Q: What does PBE0 give for BaCuB2O5 (space group C2)?
A: The local spin moment on Cu is 0.75 μB.

Q: What does HSEsol give for perovskite KCuF3 (space group I4/mcm)?
A: The local spin moment on Cu is 0.80 μB.
When it is measured, the ordered moment is 0.48 μB (polytype a, for Cu).

Task: estimate the MS2 result for CuHgO6Se2 (space group P21/c).
Answer: local spin moment on Cu 0.69 μB

Task: estimate the revTPSS result for dolerophanite (copper(II) oxysulfate).
Answer: local spin moment on Cu 0.58 μB
In the lab, it shows an ordered moment of 0.86 μB (monoclinic dolerophanite, for Cu, 1.5 K, neutron powder diffraction).

Q: What does PBE0 give for copper(II) aluminate (CuAl2O4) (space group Fd-3m)?
A: The local spin moment on Cu is 0.78 μB.

Q: What does HSEsol give for inverse spinel cupric ferrite (space group Imma)?
A: The local spin moment on Cu is 0.71 μB and the local spin moment on Fe is 3.96 μB.

Q: What does DFT (PBE) give for dicalcium cuprate (Ca2CuO3) (space group Immm)?
A: The local spin moment on Cu is 0.27 μB.
Experimentally, it has an ordered moment of 0.1 μB (for Cu, approximate value).

Q: What does PBE0 give for haydeeite (Cl2Cu3H6MgO6)?
A: The local spin moment on Cu is 0.77 μB.

Q: What does HSE06+D3 give for Cu4O3 (space group I41/amd)?
A: The local spin moment on Cu is 0.70 μB.
As measured, it has an ordered moment of 0.46 μB (for Cu, on Cu²⁺, the only magnetic site, by neutron diffraction, on a natural single crystal).

Task: estimate the SCAN result for trippkeite (copper(II) metaarsenite).
Answer: local spin moment on Cu 0.71 μB

Task: estimate the DFT-LDA result for santarosaite (copper(II) metaborate).
Answer: local spin moment on Cu 0.61 μB

Q: What does vdW-DF3-opt2 give for chalcocyanite (cupric sulfate)?
A: The local spin moment on Cu is 0.56 μB.
Experiment gives it an ordered moment of 0.8 μB (CuSO4 type, for Cu, neutron diffraction).

Q: What does revTPSS give for Ba2YCu3O7 (space group Pmmm)?
A: The local spin moment on Cu is 0.00 μB.

Q: What does DFT (PBE) give for Br2CuO2Sr2 (space group I4/mmm)?
A: The local spin moment on Cu is 0.00 μB.

Q: What does DFT (PBEsol) give for orthorhombic copper metagermanate?
A: The local spin moment on Cu is 0.55 μB.

Q: What does optB88-vdW give for tolbachite (CuCl2) (space group C2/m)?
A: The local spin moment on Cu is 0.46 μB.
Experiment gives it an ordered moment of 0.5 μB (for Cu, at 2 K, by neutron diffraction, on a powder).

Task: estimate the r2SCAN0 result for CaCuO7P2 (space group P21/c).
Answer: local spin moment on Cu 0.82 μB

Q: What does LAK give for thiospinel CuS4V2?
A: The local spin moment on Cu is 0.16 μB and the local spin moment on V is 1.53 μB.